Computed values

Sn2Si3Ge5 [No. 119], -0.8% [110] uniaxial strain | B3LYP | computed smallest direct gap: 1.109 eV
Sc5InN6 [No. 65], +2% biaxial strain in (100), no Poisson relaxation | r2SCAN | computed smallest direct gap: 0.933 eV
LaTa3O9 [C2/m] | PBE0@PBE | computed smallest direct gap: 5.028 eV
AuSbS2 [C2/c], on the lattice of AgSbS2 | r2SCAN | computed smallest direct gap: 1.113 eV
monoclinic hafnium oxide [No. 14] | BLYP | computed smallest direct gap: 4.237 eV [experimental value: smallest direct gap 5.61 eV (monoclinic, powder, 300 K, diffuse reflectance)]
Sr2GaNbO6 [No. 123] | SCAN | computed smallest direct gap: 1.808 eV [experimental value: Sr2GaNbO6 (I4/m): band gap 3.8 eV (powder, diffuse reflectance)]
CdZn3S4 [No. 156] | HSE06@PBE | computed smallest direct gap: 2.510 eV [experimental value: Cd0.25Zn0.75S (alloy, P63mc): band gap 3.2 eV (film, optical absorption)]
Al2TaNbO8 [No. 8], -1.2% (010) biaxial strain | HSE06@PBE | computed smallest direct gap: 5.944 eV
MgZn3O4 [P3m1] | HSE06@PBE | computed smallest direct gap: 2.988 eV [experimental value: Mg0.25Zn0.75O (alloy, wurtzite, P63mc): band gap 3.8 eV (film, 300 K, optical absorption)]
Ca2HfSnO6 [No. 225], lattice fixed to that of Sr2HfSnO6 | PBEsol | computed smallest direct gap: 3.454 eV
TlNaLi2Cl6 [No. 25], under an applied pressure of 4.5 GPa | r2SCAN | computed smallest direct gap: 1.105 eV
BaSrZr2O6 [No. 123], +2% (001) biaxial strain | HSE06@PBE | computed smallest direct gap: 5.286 eV
SnGe2Te3 [No. 8] | HSE06@PBE | computed smallest direct gap: 0.585 eV
cadmium metavanadate [No. 225], under an applied pressure of 20 GPa | HSEsol | computed smallest direct gap: 0.986 eV
double perovskite BYNO | PBE | computed smallest direct gap: 3.102 eV [experimental value: band gap 3.8 eV (powder, diffuse reflectance)]
Cd3Zn3SSe5 [No. 156] | HSEsol | computed smallest direct gap: 1.507 eV
hexagonal lanthanum chloride, -1.6% (0001) biaxial strain | HSE06 | computed smallest direct gap: 5.811 eV [experimental value: unstrained LaCl3 (P63/m): band gap 7.0 eV]
Zn2Ge2AsP3 [No. 5], under an applied pressure of 1.5 GPa | HSE06@PBE | computed smallest direct gap: 1.992 eV
SnSi2O6 [No. 21], under an applied pressure of 5 GPa | PBE0@PBE | computed smallest direct gap: 5.898 eV
Pb2BiTaO6 [Pmm2], at 1.5 GPa | HSE06@PBE | computed smallest direct gap: 2.429 eV
cubic cesium silver bismuth bromide | SCAN | computed smallest direct gap: 2.496 eV [experimental value: Cs2AgBiBr6 (Fm-3m): smallest direct gap 2.5 eV (film, optical absorption)]
HgZnCl4, sheet, +0.75% in-plane uniaxial strain perpendicular to the shortest lattice vector | HSE06@PBE | computed smallest direct gap: 3.806 eV
ZnTiCl6 [R-3] | r2SCAN | computed smallest direct gap: 2.277 eV
Bi4Te2Se [R-3m], +0.8% uniaxial strain along [1-100] | PBE+D3 (remark: doubtful: the gap is so narrow that the bands may be crossed or inverted) | computed smallest direct gap: 0.067 eV
CHfSiO6 [P1], +3% biaxial strain in the (100) plane | HSE06@PBE | computed smallest direct gap: 6.689 eV
Ge3SiO8 [C2/m], -0.8% uniaxial strain along [001] | HSE06@PBE | computed smallest direct gap: 4.316 eV
NaNbO3 [Amm2] | HSE06@PBE | computed smallest direct gap: 4.853 eV [experimental value: NaNbO3 (Pbcm): smallest direct gap 4.45 eV (295 K, spectroscopic ellipsometry)]
BaBi2Te4, sheet | PBE0@PBE | computed smallest direct gap: 2.453 eV
α-quartz beryllium fluoride, +1.5% biaxial strain in (0001), no Poisson relaxation | GW (G0W0@PBE) | computed smallest direct gap: 13.10 eV
galena (PbS) [Fm-3m] | PBE | computed smallest direct gap: 0.304 eV [experimental value: smallest direct gap 0.41 eV (rocksalt, 300 K)]
MgScGaSnN4 [Pm] | GW (G0W0@PBE) | computed smallest direct gap: 2.234 eV
SnGeO4 [No. 30] | LAK | computed smallest direct gap: 1.966 eV